Calculated properties

At the r²SCAN+rVV10 level, K2Cu2GeSe4 (Ibam) shows a formation energy of -0.72 eV per atom.

According to r²SCAN+rVV10, Mg3Cd2Se5 (I-4m2) has a formation energy of -1.16 eV per atom.

According to r²SCAN+U, NdMnO4 (I41/amd) has a formation energy of -2.48 eV per atom.

According to r²SCAN+rVV10, Sr3Sc2O6 (I4/mmm) has a formation energy of -3.43 eV per atom.

According to DFT-HSE06, In6WO12 (R-3) has a formation energy of -1.72 eV per atom.

At the r²SCAN+rVV10 level, FePd4 (I4/m) shows a formation energy of -0.12 eV per atom.

At the DFT-PBEsol level, ScTaRu2 (Fm-3m) shows a formation energy of -0.60 eV per atom.

According to rev-vdW-DF2, TbTeI (Pmmn) has a formation energy of -1.41 eV per atom.

According to DFT-r2SCAN, Sc4IrPt2 (R-3m) has a formation energy of -1.17 eV per atom.

At the r²SCANh level, trirutile LiNbWO6 shows a formation energy of -2.57 eV per atom.

At the DFT-r2SCAN level, Zr2Ni2Hg (P4/mbm) shows a formation energy of -0.44 eV per atom.

According to DFT-HSE06, Ni2Mo3O8 (P63mc) has a formation energy of -1.80 eV per atom.

According to DFT-r2SCAN, Sr4Zr3O10 (Pbca) has a formation energy of -3.52 eV per atom.

According to r²SCAN+rVV10, Rb2PrCl5 (Pnma) has a formation energy of -2.58 eV per atom.

At the DFT-r2SCAN level, RuIr2Si2 (P-6m2) shows a formation energy of -0.19 eV per atom.

According to r²SCAN+rVV10, Li2SnTeO6 (Pnn2) has a formation energy of -1.81 eV per atom.

At the r²SCAN+U level, NiZr(BO3)2 (R-3) shows a formation energy of -2.73 eV per atom.

According to DFT-PBEsol, Sc5Pb3 (P63/mcm) has a formation energy of -0.54 eV per atom. Measurements on it find a formation enthalpy of -490 kJ/mol, or -0.635 eV per atom (give or take 0.03, by direct synthesis calorimetry).

At the DFT-r2SCAN level, Ti6O7 (R-3) shows a formation energy of -2.82 eV per atom.

According to r²SCAN+rVV10, Cu3VTe2Se2 (Cmm2) has a formation energy of -0.41 eV per atom.

According to DFT-r2SCAN, HfTi5N5 (Cm) has a formation energy of -1.82 eV per atom.

At the DFT-r2SCAN level, Pd2Te3 (R-3m) shows a formation energy of -0.33 eV per atom.

At the DFT-r2SCAN level, Ca3Pt2P3 (Cmcm) shows a formation energy of -1.24 eV per atom.

At the DFT-HSE06 level, Na2Zn2W2O9 (P-3c1) shows a formation energy of -1.98 eV per atom.

At the DFT-r2SCAN level, Pt2Ag3 (R-3m) shows a formation energy of -0.07 eV per atom.

At the DFT-r2SCAN level, ordered Mg0.75Zn0.25Te (P-43m) shows a formation energy of -0.92 eV per atom.

At the r²SCAN+rVV10 level, LaBiO3 (C2/c) shows a formation energy of -2.48 eV per atom.

At the DFT-r2SCAN level, CaHf15O31 (P1) shows a formation energy of -3.71 eV per atom.

At the DFT-r2SCAN level, Nd2Mn3CuGe4 (P-4m2) shows a formation energy of -0.60 eV per atom.

At the DFT-r2SCAN level, MnFe6Ga6 (R-3m) shows a formation energy of -0.06 eV per atom.

At the DFT-r2SCAN level, Ag2S3 (Fdd2) shows a formation energy of -0.01 eV per atom.

At the r²SCAN+U level, ZrMoO4 (I41/amd) shows a formation energy of -2.90 eV per atom.